Computed values

MnFeAl3Si in P42/mnm by DFT (r2SCAN) → maximum atomic magnetic moment μ_max 1.13 μB, magnetic polarization J 0.00 T, absolute spin polarisation at the Fermi level 100 %
Fe3N2S in Cc by DFT (r2SCAN) → maximum atomic magnetic moment μ_max 3.22 μB, magnetic polarization J 0.00 T
monoclinic Ce₂MnSe₄ in P2₁, no. 4 by DFT (r2SCAN) → maximum atomic magnetic moment μ_max 4.00 μB, magnetic polarization J 0.00 T
Rh2FeAl in P4/mmm by DFT (r2SCAN) → maximum atomic magnetic moment μ_max 3.43 μB, magnetic polarization J 0.98 T, absolute spin polarisation at the Fermi level 43 %, energy gain of the FM state over the most stable alternative spin configuration 17 meV per magnetic atom
tetragonal Co₂Rh₃Be₄ in I4/mmm, no. 139 by DFT (r2SCAN) → maximum atomic magnetic moment μ_max 1.90 μB, magnetic polarization J 0.44 T, absolute spin polarisation at the Fermi level 12 %, energy gain of the FM state over the most stable alternative spin configuration 8 meV per magnetic atom
Cu4FeAl3O8 in P2/m by r2SCAN+U → maximum atomic magnetic moment μ_max 3.98 μB, magnetic polarization J 0.00 T, energy gain of the FM state over the most stable alternative spin configuration -1 meV per magnetic atom
orthorhombic ZrTiO₃ in Ibca, no. 73 by r2SCAN+U → maximum atomic magnetic moment μ_max 1.28 μB, magnetic polarization J 0.00 T, energy gain of the FM state over the most stable alternative spin configuration -43 meV per magnetic atom
rhombohedral Sr₃ScTiO₆ in R3̄c, no. 167 by r2SCANh → maximum atomic magnetic moment μ_max 0.52 μB, magnetic polarization J 0.00 T
cubic LiV₂Mn₆Ru₁₆Al₆Si in Fm3̄m, no. 225 by DFT (r2SCAN) → maximum atomic magnetic moment μ_max 2.91 μB, magnetic polarization J 0.00 T, absolute spin polarisation at the Fermi level 0.00 %, energy gain of the FM state over the most stable alternative spin configuration -77 meV per magnetic atom
cubic MnAl₃Ge in F4̄3m, no. 216 by DFT (r2SCAN) (remark: the magnetic order is undecided) → maximum atomic magnetic moment μ_max 2.66 μB, magnetic polarization J 0.13 T, absolute spin polarisation at the Fermi level 19 %, energy gain of the FM state over the most stable alternative spin configuration -13 meV per magnetic atom
cubic Mn₂ZrGa in Fm3̄m, no. 225 by DFT (r2SCAN) → maximum atomic magnetic moment μ_max 3.41 μB, magnetic polarization J 1.06 T, absolute spin polarisation at the Fermi level 21 %, energy gain of the FM state over the most stable alternative spin configuration 58 meV per magnetic atom
monoclinic FeScGaAlN₄ in Pc, no. 7 by DFT (r2SCAN) → maximum atomic magnetic moment μ_max 3.55 μB, magnetic polarization J 0.00 T, energy gain of the FM state over the most stable alternative spin configuration -43 meV per magnetic atom
rhombohedral CrRh₃O₆ in R3, no. 146 by r2SCAN+U → maximum atomic magnetic moment μ_max 2.42 μB, magnetic polarization J 0.34 T, energy gain of the FM state over the most stable alternative spin configuration 1 meV per magnetic atom
orthorhombic NiInO₃ in Pnma, no. 62 by r2SCAN+U → maximum atomic magnetic moment μ_max 1.16 μB, magnetic polarization J 0.23 T, absolute spin polarisation at the Fermi level 100 %, energy gain of the FM state over the most stable alternative spin configuration 46 meV per magnetic atom
Mn4O7 in P-1 by r2SCAN+U (remark: the magnetic order is undecided) → maximum atomic magnetic moment μ_max 3.27 μB, magnetic polarization J 0.00 T, energy gain of the FM state over the most stable alternative spin configuration -14 meV per magnetic atom
Cu4IrO4 in I4/m by DFT (r2SCAN) → maximum atomic magnetic moment μ_max 0.68 μB, magnetic polarization J 0.00 T, absolute spin polarisation at the Fermi level 0.00 %, energy gain of the FM state over the most stable alternative spin configuration -19 meV per magnetic atom
monoclinic TiW₂O₇ in P2₁, no. 4 by r2SCAN+U+rVV10 → maximum atomic magnetic moment μ_max 0.93 μB, magnetic polarization J 0.00 T, energy gain of the FM state over the most stable alternative spin configuration -3 meV per magnetic atom
tetragonal Pb₂TiVO₆ in I4mm, no. 107 by r2SCAN+rVV10 → maximum atomic magnetic moment μ_max 0.68 μB, magnetic polarization J 0.00 T, energy gain of the FM state over the most stable alternative spin configuration -13 meV per magnetic atom
BaMn3Se4 in P3121 by DFT (r2SCAN) → maximum atomic magnetic moment μ_max 4.23 μB, magnetic polarization J 0.00 T, energy gain of the FM state over the most stable alternative spin configuration -154 meV per magnetic atom
monoclinic Mn₂O(AsO₄) in C2/c, no. 15 by r2SCAN+U (remark: the magnetic order is undecided) → maximum atomic magnetic moment μ_max 4.20 μB, magnetic polarization J 0.00 T, energy gain of the FM state over the most stable alternative spin configuration -17 meV per magnetic atom
tetragonal Cr₃O₈ in P4₂/mcm, no. 132 by r2SCAN+U → maximum atomic magnetic moment μ_max 1.37 μB, magnetic polarization J 0.00 T, energy gain of the FM state over the most stable alternative spin configuration -17 meV per magnetic atom
monoclinic Mn₃AlAs₃ in Cm, no. 8 by r2SCAN+rVV10 (remark: the magnetic order is undecided) → maximum atomic magnetic moment μ_max 4.15 μB, magnetic polarization J 0.39 T, energy gain of the FM state over the most stable alternative spin configuration -318 meV per magnetic atom
hexagonal NiPd in P6̄m2, no. 187 by DFT (r2SCAN) → maximum atomic magnetic moment μ_max 0.96 μB, magnetic polarization J 0.51 T, absolute spin polarisation at the Fermi level 82 %, energy gain of the FM state over the most stable alternative spin configuration 28.2 meV per magnetic atom
monoclinic V₂MoO₇ in P2₁, no. 4 by HSE06+D3 → maximum atomic magnetic moment μ_max 0.79 μB, magnetic polarization J 0.11 T, energy gain of the FM state over the most stable alternative spin configuration -2 meV per magnetic atom
orthorhombic NiVF₄ in Cmmm, no. 65 by r2SCAN+U → maximum atomic magnetic moment μ_max 2.26 μB, magnetic polarization J 0.16 T, energy gain of the FM state over the most stable alternative spin configuration -30 meV per magnetic atom
AcThFe4Ge4 in C2/m by DFT (r2SCAN) → maximum atomic magnetic moment μ_max 2.64 μB, magnetic polarization J 0.00 T, absolute spin polarisation at the Fermi level 0.00 %, energy gain of the FM state over the most stable alternative spin configuration -36 meV per magnetic atom
rhombohedral Fe₃Co₃Si₂ in R3m, no. 160 by DFT (r2SCAN) → maximum atomic magnetic moment μ_max 2.96 μB, magnetic polarization J 1.48 T, absolute spin polarisation at the Fermi level 100 %, energy gain of the FM state over the most stable alternative spin configuration 87 meV per magnetic atom [experimental value: Fe1.5Co1.5Si (alloy, Fm-3m): saturation moment per atom = 1.405 μB (1.8 K, SQUID magnetometry)]
hexagonal MnF₂ in P6₃mc, no. 186 by r2SCAN+U → maximum atomic magnetic moment μ_max 4.29 μB, magnetic polarization J 0.00 T, energy gain of the FM state over the most stable alternative spin configuration -0.5 meV per magnetic atom [experimental value: MnF2 (rutile, P42/mnm): ordered moment = 5 μB (for Mn)]
rhombohedral NbCr₄C₃ in R3̄m, no. 166 by DFT (r2SCAN) → maximum atomic magnetic moment μ_max 2.07 μB, magnetic polarization J 0.00 T, absolute spin polarisation at the Fermi level 0.00 %
tetragonal LiMnAs in P4/nmm, no. 129 by DFT (r2SCAN) → maximum atomic magnetic moment μ_max 4.03 μB, magnetic polarization J 0.00 T, energy gain of the FM state over the most stable alternative spin configuration -421 meV per magnetic atom [experimental value: ordered moment = 3.72 μB (tetragonal, antiferromagnetic, for Mn, 1.6 K, neutron powder diffraction)]
rhombohedral Cr₂NiIn in R3̄m, no. 166 by DFT (r2SCAN) → maximum atomic magnetic moment μ_max 2.75 μB, magnetic polarization J 0.00 T, absolute spin polarisation at the Fermi level 0.00 %
orthorhombic NiPd₁₁Tl₄H₃ in Pmmm, no. 47 by DFT (r2SCAN) (remark: the magnetic order is undecided) → maximum atomic magnetic moment μ_max 0.73 μB, magnetic polarization J 0.03 T, absolute spin polarisation at the Fermi level 40 %, energy gain of the FM state over the most stable alternative spin configuration 1.1 meV per magnetic atom